DFT results

As measured, RbPb2Br5 (I4/mcm) has an optical gap of 3.51 eV (tetragonal layered, powder, optical absorption spectroscopy). Calculations on RbPb2Br5 in I4/mcm with DD-r²SCANH with spin-orbit coupling yield a computed band gap of 3.97 eV. With r²SCAN, averaged at 300 K, we obtain for Ac3AlO6 in Cmc2_1 an average effective mass of holes of 3.31 mₑ.